First-principles data

TaSn$_4$S$_{10}$ (space group P$\bar{3}$m1), -1.6% uniaxial strain along [1-100]; rVV10; V/N 23 Å³ per atom
LaSbFe$_2$O$_6$ (space group R3); DFT (PBEsol); V/N 11 Å³ per atom
Ni$_2$GeSi (space group P2$_1$/m), at 2.5 GPa; PW91; V/N 13 Å³ per atom
PtNi3Si4 (space group R3); PET-OMat-S (machine-learned potential); V/N 12 Å³ per atom
magnesium metasilicate (space group C2/m); MACE-MPA-0 (machine-learned potential); V/N 10 Å³ per atom [experimental value: MgSiO3 (Pbca): volume = 10.42 Å³/atom (diffraction)]
Ga$_3$As$_2$Sb (space group Imm2); DFT (PBEsol); V/N 25 Å³ per atom
ZrTi$_2$VSi$_4$ (space group Pmmm); DFT (PBEsol); V/N 15 Å³ per atom
GaAlSb$_2$ (space group Pmn2$_1$); DFT (PBE); V/N 30 Å³ per atom